First-principles data

GGA-PBEsol predicts that the (010) facet of ordered Hf0.5Zr0.5O2 (space group Pmmn) (5.4-Å-thick slab) has a specific surface energy of 1.83 J/m^2.

PBE0@PBE predicts that yttrium(III) fluoride (YF3) (space group Pnma) has a calculated electronic band gap of 10.88 eV.

MACE-MPA-0 (machine-learned potential) predicts that the (100) facet of PtCu5 (space group C2/m) (5.2-Å-thick slab) has a specific surface energy of 1.42 J/m^2.

LDA gives Pb substituting for Ga (site 1 of 3) in InGa3Te4 (space group P3m1) (1 in 12) (remark: doubtful: it includes the strain energy of another functional's geometry) a substitution energy of 1.14 eV.

rev-vdW-DF2 predicts that a neutral iridium-on-aluminum antisite in Ir3Al (space group Pm-3m) (supercell of 32 atoms, under iridium-rich conditions) (remark: doubtful: it includes the strain energy of another functional's geometry) has an E_f of -0.66 eV.

GGA-PBEsol gives the (11-20) facet of MnHgTe2 (space group R3m) (6.8-Å-thick slab) (remark: not the ground state; doubtful) a density of electronic states g(E) within roughly 0.2 eV on either side of the Fermi level of 0.172 states/eV per atom and a spin polarisation in the vicinity of the Fermi level of -43.95 %.

GGA-PBE gives InGa3Sb4 (space group P-43m) a formation energy of -0.14 eV per atom.

GGA-PBEsol predicts that a sheet of TiSe2 (remark: doubtful) has an E_vac − EF of 5.41 eV.

AM05 gives a phosphorus atom occupying a tellurium lattice site (3-fold site) in a sheet of diantimony tritelluride (Sb2Te3) (P doping level: 8.33%) (remark: doubtful) a net spin magnetisation per cell of 0.000 μ_B and a largest local magnetic moment (spin contribution) of 0.000 μ_B.

GGA-PBE predicts that the (100) surface of Na4PdPtAs4 (space group C2/m) (20.4 Å film) has an average distance from each atom to its closest neighbor of 2.727 Å, a slab thickness d between the centres of the outermost atoms of 18.70 Å and a shortest nearest-neighbor distance of 2.486 Å.

GGA-PBE predicts that potassium bismuthate (KBiO3) (space group R-3) has a me* of 0.48 m0.

HSE06 predicts that double perovskite Ba2MnMoO6 (space group Fm-3m) has a largest local magnetic moment (spin contribution) of 4.540 μ_B. In the lab, it shows an ordered moment of 4.04 μB (cubic rock-salt-ordered double perovskite, powder, for Mn, neutron diffraction).